compound  space group  case  functional  remark  result  measured
hexagonal barium zirconium sulfide (BaZrS3)  P63/mmc  -  GGA-PBEsol  -  crystal density 4.432 g/cc; nearest-neighbor distance averaged over all atoms 2.708 angstrom; lattice constant a 6.762 angstrom; length of lattice vector c 6.146 angstrom; mean S-site bond distance (CN = 2) 2.540 angstrom  -
rutile zinc fluoride  -  -  GGA-PBEsol  doubtful  crystal density 4.908 g/cc  density 4.95 g/cm³ (298 K)
hexagonal Ti2Nb3Ge3  P63/mcm  -  GGA-PBEsol  -  crystal density 7.739 g/cc; nearest-neighbor distance averaged over all atoms 2.614 angstrom; lattice constant a 7.564 angstrom; length of lattice vector c 5.130 angstrom; mean Nb-site bond distance (CN = 15) 3.023 angstrom  -
cubic Co7Zr4Ge6  Im-3m  -0.5% uniaxial strain parallel to [110]  GGA-PBE  -  crystal density 8.250 g/cc; nearest-neighbor distance averaged over all atoms 2.514 angstrom; shortest Co nearest-neighbour distance 2.423 angstrom; d_max from Co to its first coordination shell 2.518 angstrom; average transverse strain 0.120 %  -
cubic ordered SrHf0.5Zr0.5O3  Fm-3m  -  r2SCAN meta-GGA  -  crystal density 6.363 g/cc; nearest-neighbor distance averaged over all atoms 2.233 angstrom; lattice constant a 8.265 angstrom; mean Zr-site bond distance (CN = 6) 2.073 angstrom  -
cubic NaRbSe  F-43m  -  r2SCAN meta-GGA  -  crystal density 2.890 g/cc; nearest-neighbor distance averaged over all atoms 3.270 angstrom; lattice constant a 7.552 angstrom; mean Na-site bond distance (CN = 4) 3.270 angstrom  -
SnSiC2  Pmm2  -  GGA-PBEsol  -  crystal density 4.820 g/cc; nearest-neighbor distance averaged over all atoms 1.836 angstrom; lattice constant a 2.613 angstrom; b 3.058 angstrom; length of lattice vector c 7.364 angstrom; mean Sn-site bond distance (CN = 2) 2.348 angstrom  -
trigonal Ga2InN2Sb  P3m1  -  GGA-PBEsol  -  crystal density 6.677 g/cc; nearest-neighbor distance averaged over all atoms 2.119 angstrom; lattice constant a 3.178 angstrom; length of lattice vector c 11.49 angstrom; mean N-site bond distance (CN = 4) 1.981 angstrom  -
trigonal tin nitride (Sn3N4)  P31c  -  GGA-PBEsol  -  crystal density 5.788 g/cc; nearest-neighbor distance averaged over all atoms 2.030 angstrom; lattice constant a 9.105 angstrom; length of lattice vector c 6.588 angstrom; mean Sn-site bond distance (CN = 4) 2.041 angstrom  Sn3N4 (γ, spinel, Fd-3m): density 7.42 g/cm³
monoclinic Pt2RhTe6  C2/m  -  GGA-PBE  -  crystal density 9.157 g/cc; nearest-neighbor distance averaged over all atoms 2.684 angstrom; lattice constant a 21.10 angstrom; b 4.056 angstrom; length of lattice vector c 5.334 angstrom; cell angle beta (conventional cell) 90.06 °  -
fcc copper  -  -  r2SCAN meta-GGA  -  crystal density 9.190 g/cc; nearest-neighbor distance averaged over all atoms 2.532 angstrom; lattice constant a 3.581 angstrom; mean Cu-site bond distance (CN = 12) 2.532 angstrom  density 8.92 g/cm³ (cubic, 293 K), a = 3.61 Å (cubic)
orthorhombic ordered Mo0.75W0.25S2  Imm2  -  r2SCAN+rVV10  -  crystal density 5.575 g/cc; nearest-neighbor distance averaged over all atoms 2.404 angstrom; lattice constant a 3.174 angstrom; b 24.85 angstrom; length of lattice vector c 5.499 angstrom; mean S-site bond distance (CN = 3) 2.405 angstrom  -
CrMoO6  P21/m  -  rVV10  -  crystal density 4.054 g/cc; nearest-neighbor distance averaged over all atoms 1.716 angstrom; lattice constant a 4.109 angstrom; b 3.587 angstrom; length of lattice vector c 13.56 angstrom; cell angle beta (conventional cell) 90.31 °  -
Mo4AlS8  F-43m  +0.75% biaxial strain in the (001) plane  GGA-PBEsol  -  crystal density 4.875 g/cc; nearest-neighbor distance averaged over all atoms 2.312 angstrom; shortest Al nearest-neighbour distance 2.275 angstrom; d_max from Al to its first coordination shell 2.275 angstrom; out-of-plane strain ε⊥ for the (001) orientation -0.704 %  -
cubic PbBa3F8  Pm-3m  -  GGA-PBE  -  crystal density 5.433 g/cc; nearest-neighbor distance averaged over all atoms 2.646 angstrom; lattice constant a 6.177 angstrom; mean Ba-site bond distance (CN = 8) 2.689 angstrom  -
monoclinic Ga2YScN4  Pm  -  GGA-PBEsol  -  crystal density 5.084 g/cc; nearest-neighbor distance averaged over all atoms 1.998 angstrom; lattice constant a 5.157 angstrom; b 3.422 angstrom; length of lattice vector c 6.095 angstrom; cell angle beta (conventional cell) 90.19 °  -
HfTaN2  P-6m2  -  GGA-PBE  -  crystal density 14.38 g/cc; nearest-neighbor distance averaged over all atoms 2.228 angstrom; lattice constant a 3.045 angstrom; length of lattice vector c 5.575 angstrom; mean Ta-site bond distance (CN = 6) 2.212 angstrom  -
orthorhombic TlGa3In2Sb6  Pmm2  -  GGA-PBEsol  -  crystal density 5.969 g/cc; nearest-neighbor distance averaged over all atoms 2.711 angstrom; lattice constant a 4.475 angstrom; b 13.44 angstrom; length of lattice vector c 6.353 angstrom; mean Tl-site bond distance (CN = 4) 2.840 angstrom  -
cubic barium iron tantalate (Ba2FeTaO6)  Fm-3m  -  GGA-PBE  -  crystal density 7.362 g/cc; nearest-neighbor distance averaged over all atoms 2.196 angstrom; lattice constant a 8.183 angstrom; mean Fe-site bond distance (CN = 6) 2.078 angstrom  -
hexagonal ordered Zn0.875Mg0.125  P-6m2  -  GGA-PBEsol  -  crystal density 6.823 g/cc; nearest-neighbor distance averaged over all atoms 2.720 angstrom; lattice constant a 5.514 angstrom; length of lattice vector c 4.455 angstrom; mean Zn-site bond distance (CN = 12) 2.746 angstrom  -
infinite-layer FeCaO2  P4/mmm  -  GGA-PBE  -  crystal density 4.457 g/cc; nearest-neighbor distance averaged over all atoms 2.071 angstrom; lattice constant a 3.849 angstrom; length of lattice vector c 3.216 angstrom; mean Fe-site bond distance (CN = 4) 1.925 angstrom  a = 3.891, c = 3.354 Å (diffraction)
orthorhombic Ta2HfSi6  C222  -  GGA-PBE  -  crystal density 8.648 g/cc; nearest-neighbor distance averaged over all atoms 2.604 angstrom; lattice constant a 4.869 angstrom; b 8.375 angstrom; length of lattice vector c 6.676 angstrom; mean Hf-site bond distance (CN = 10) 2.748 angstrom  -
rhombohedral BeCd4Mg2Se7  R3m  -  GGA-PBEsol  -  crystal density 4.838 g/cc; nearest-neighbor distance averaged over all atoms 2.520 angstrom; lattice constant a 4.177 angstrom; length of lattice vector c 72.25 angstrom; mean Be-site bond distance (CN = 4) 2.407 angstrom  -
LiAg2Al  P4/mmm  P4/mmm order with 67% unlike pairs  r2SCAN meta-GGA  -  crystal density 6.708 g/cc; nearest-neighbor distance averaged over all atoms 2.719 angstrom  -
NiPt  Pm-3m  -  GGA-PBEsol  -  crystal density 16.54 g/cc; nearest-neighbor distance averaged over all atoms 2.548 angstrom; lattice constant a 2.943 angstrom; mean Ni-site bond distance (CN = 8) 2.548 angstrom  -
orthorhombic cadmium indium selenide (CdIn2Se4)  Aem2  -  GGA-PBEsol  -  crystal density 5.563 g/cc; nearest-neighbor distance averaged over all atoms 2.588 angstrom; lattice constant a 8.260 angstrom; b 8.239 angstrom; length of lattice vector c 11.54 angstrom; mean Cd-site bond distance (CN = 4) 2.642 angstrom  CdIn2Se4 (tetragonal pseudocubic, P-42m): density 5.54 g/cm³
Sr2ZrSnO6  P4/mmm  -  GGA-PBE  -  crystal density 5.622 g/cc; nearest-neighbor distance averaged over all atoms 2.236 angstrom; lattice constant a 5.844 angstrom; length of lattice vector c 4.162 angstrom; mean Sr-site bond distance (CN = 12) 2.929 angstrom  -
tetragonal CuLiH2  P4/mmm  -  GGA-PBE  -  crystal density 4.096 g/cc; nearest-neighbor distance averaged over all atoms 1.914 angstrom; lattice constant a 2.707 angstrom; length of lattice vector c 4.012 angstrom; mean H-site bond distance (CN = 6) 1.945 angstrom  -
stannite copper cobalt tin sulfide  -  -  GGA-PBE  -  crystal density 4.556 g/cc; nearest-neighbor distance averaged over all atoms 2.303 angstrom; lattice constant a 5.425 angstrom; length of lattice vector c 10.73 angstrom; mean Co-site bond distance (CN = 4) 2.263 angstrom  density 4.577 g/cm³ (tetragonal, calculated from lattice parameters, X-ray), a = 5.4, c = 10.796 Å (stannite, powder XRD)
perovskite ETO  Pm-3m  +0.5% equibiaxial strain in (001)  GGA-PBEsol  -  crystal density 7.002 g/cc; nearest-neighbor distance averaged over all atoms 2.102 angstrom; shortest Eu nearest-neighbour distance 2.746 angstrom; d_max from Eu to its first coordination shell 2.756 angstrom; out-of-plane strain ε⊥ for the (001) orientation -0.292 %  unstrained EuTiO3 (perovskite type, Pm-3m): density 6.952 g/cm³ (X-ray cell volume)
In5GaPBi5  Pmm2  -  PBE+D3(BJ)  -  crystal density 8.594 g/cc; nearest-neighbor distance averaged over all atoms 2.993 angstrom; lattice constant a 4.776 angstrom; b 4.779 angstrom; length of lattice vector c 14.56 angstrom; mean P-site bond distance (CN = 4) 2.773 angstrom  -
trigonal Al2W3Ta3C4  P-3m1  -  GGA-PBE  -  crystal density 12.78 g/cc; nearest-neighbor distance averaged over all atoms 2.269 angstrom; lattice constant a 3.078 angstrom; length of lattice vector c 18.95 angstrom; Ta-site bond distance averaged over the first neighbor shell 2.195 angstrom  -